Formula & Space group & System & Functional & Mean atomic volume [Å³ per atom] & lab value \\
\hline
GeF2 (germanium difluoride) & #62 & - & r2SCAN+D4 & 15.8 & GeF2 (P212121): volume = 16.73 Å³/atom (diffraction) \\
TiNbInB3 & #164 & - & r2SCAN & 11.8 & - \\
Cs2TiSi2Te6 & C2/m & - & r2SCAN+rVV10 & 36.5 & - \\
AsPSe3 & Pnn2 & - & r2SCAN+D4 & 26.4 & - \\
NbRuAs & #62 & - & r2SCAN & 15.3 & - \\
Zr2CO & #194 & - & r2SCAN & 12.7 & - \\
ordered Mg0.5Cd0.5SnP2 & #82 & - & r2SCAN+rVV10 & 25.0 & - \\
Mg15O14 & #123 & - & r2SCAN & 10.5 & - \\
LiCuAlBS4 & #7 & - & r2SCAN & 16.7 & - \\
Cs2WS4 (cesium tetrathiotungstate) & #62 & - & HSE06+D3 & 31.9 & volume = 33.20 Å³/atom (170 K, diffraction) \\
Sr4Ru7P8 & #131 & - & SCAN & 18.7 & - \\
Li13AlSi2Te4 & #115 & - & r2SCAN+rVV10 & 19.2 & - \\
LiReO4 (lithium perrhenate) & #63 & - & r2SCAN & 13.3 & LiReO4 (P-1): volume = 14.47 Å³/atom (diffraction) \\
NaCa5Cu6P5Te & #8 & - & r2SCANh & 19.2 & - \\
CsBa2W2ReO12 & #15 & - & r2SCAN & 18.1 & - \\
HfZnP2 & #156 & - & r2SCAN & 19.4 & - \\
Sc3CO2 & #71 & - & r2SCAN & 11.6 & - \\
CsMg4P3 & #123 & - & r2SCAN & 25.3 & - \\
BiMgO3 & #146 & - & r2SCAN & 12.6 & - \\
TlGeVO5 & #144 & - & r2SCAN+rVV10 & 16.7 & - \\
ScCoSi2 & #194 & - & r2SCAN & 14.2 & - \\
SrLa2Ge2Si & Cmcm & - & r2SCAN & 27.1 & - \\
Li2FeTiO4 & #74 & - & r2SCAN+U & 9.3 & - \\
half-Heusler MgCuSb & - & - & r2SCAN & 19.7 & volume = 19.55 Å³/atom (diffraction) \\
Hg2SnS4 & #82 & - & r2SCAN+rVV10 & 25.0 & - \\
ZnZr2N3 & #160 & - & r2SCAN & 12.2 & - \\
La4LuON4 & #12 & - & r2SCAN+rVV10 & 17.0 & - \\
PbBr2 & Pca21 & - & HSE06+D3 & 32.0 & PbBr2 (Pnma): volume = 30.34 Å³/atom (diffraction) \\
KHf4Nb2N9 & #12 & - & r2SCAN & 15.7 & - \\
WMo3N4 & P63mc & no spin & r2SCAN & 10.1 & - \\
SiTe2 (silicon ditelluride) & #43 & - & r2SCAN+rVV10 & 35.4 & - \\
GaF (gallium monofluoride) & #57 & - & r2SCAN & 17.2 & - \\